Computed values

HSE06 hybrid DFT predicts that hexagonal ordered SrGa₁.₅Al₀.₅ [No. 187] has a calculated band gap of 0.0 eV. rVV10 predicts that Al4Se3SH4 [P1] has a calculated band gap of 1.9 eV. GGA-PBEsol predicts that orthorhombic Ti₂MoAl [No. 40] has a calculated band gap of 0.0 eV. GGA-PBEsol gives rhombohedral MnCo₄Ga₃ [No. 166] ((0001) plane strained biaxially by -2.4%) a calculated band gap of 0.0 eV. HSE06 hybrid DFT predicts that PtMnSe4 [P2/m] (remark: not the ground state) has a calculated band gap of 0.0 eV. GW (G0W0 from HSE06) gives AlBiSbInO6 [R3] (at 2 GPa) a calculated band gap of 4.6 eV. r2SCAN meta-GGA predicts that hexagonal Ti₃Ru₂In₃ [No. 189] has a calculated band gap of 0.0 eV. DSH gives AuLaO2 [R-3m] a calculated band gap of 4.7 eV. r2SCAN+SOC gives La2AsTe [R-3m] a calculated band gap of 0.0 eV. r2SCAN meta-GGA gives rhombohedral ZnBi₂ZrO₆ [No. 146] a calculated band gap of 3.5 eV. HSE12 gives orthorhombic W₂AlRh [No. 25] a calculated band gap of 0.0 eV. r2SCAN meta-GGA predicts that trigonal LaHfPd₂Ga₂ [No. 164] has a calculated band gap of 0.0 eV. AM05 gives tetragonal La₂Lu₄CuAg [No. 107] a calculated band gap of 0.0 eV. As measured, unstrained Li2O (Fm-3m) has an optical gap of 6.6 eV (optical absorption). HSE06 hybrid DFT predicts that alpha-lithium oxide (under uniaxial strain of -0.5% in the [001] direction) has a calculated band gap of 6.6 eV. HSE06 hybrid DFT gives tetragonal ordered Rb₀.₅Li₀.₅Cl [No. 129] (under uniaxial strain of +2.4% in the [001] direction) a calculated band gap of 6.0 eV. HSE06 hybrid DFT gives rhombohedral PbHg₃ZnS₅ [No. 160] (lattice parameters set to CdHg₃ZnS₅ values) a calculated band gap of 1.1 eV. GW (G0W0 from r2SCAN) gives rhombohedral ordered Ga₀.₅Al₀.₅N [No. 160] (at p = 2 GPa) a calculated band gap of 4.4 eV. Measurements on unstrained PtSi (B31, Pnma) find a band gap of 0 eV (a metal, no gap). DFT-LDA gives orthorhombic PtSi [Pnma] (+3% biaxial strain in the (100) plane, other dimensions held) a calculated band gap of 0.0 eV. HISS predicts that orthorhombic ordered Mg₀.₂Hg₀.₈S₀.₂Te₀.₈ [No. 44] (uniaxial [001] strain of -3%, laterally clamped) has a calculated band gap of 0.7 eV. GW (G0W0 from HSE06) gives rhombohedral TlTaF₆ [No. 166] a calculated band gap of 9.2 eV. TPSSh gives trigonal ordered Hg₀.₁₂₅Zn₀.₈₇₅S₀.₇₅Te₀.₂₅ [No. 156] (+3% (0001) biaxial strain, out-of-plane dimension fixed) a calculated band gap of 0.8 eV. HSE06 hybrid DFT predicts that monoclinic LiLu₂RuO₆ [No. 14] has a calculated band gap of 2.2 eV. B3LYP predicts that CaWO4 [I41/a] has a calculated band gap of 6.0 eV. r2SCAN meta-GGA gives K2Tl3InI6 [C2] a calculated band gap of 2.8 eV. DFT-LDA predicts that rhombohedral K₂LiP [No. 160] has a calculated band gap of 0.7 eV. DSH predicts that Hf2N2Se [Immm] has a calculated band gap of 3.1 eV. PBEsol+D3(BJ)+SOC gives NaS [R3m] a calculated band gap of 1.0 eV. HSE06 hybrid DFT gives Nb2W5 [R-3m] (-0.5% biaxial strain in the (0001) plane) a calculated band gap of 0.0 eV. When unstrained HfO2 (phase not stated) is measured, the band gap is 6.0 eV. GGA-PBEsol gives orthorhombic hafnium oxide [No. 29] ((001) plane strained biaxially by -1%) a calculated band gap of 4.4 eV. As measured, CuI (F-43m) has a band gap of 3.12 eV (zincblende, direct, T up to about 10 K). WC gives γ-copper(I) iodide [No. 216] a calculated band gap of 1.0 eV. HSE06 hybrid DFT predicts that monoclinic Sr₂HgO₂Cl₂ [No. 12] ((001) plane strained biaxially by -1%) has a calculated band gap of 5.0 eV. In the lab, Al7As4Sb3 (alloy, F-43m) shows a band gap of 1.64 eV (film, photocurrent spectrum). HSE06 hybrid DFT gives Al7As4Sb3 [R3m] (on the lattice of Al7P4Sb3) a calculated band gap of 1.1 eV.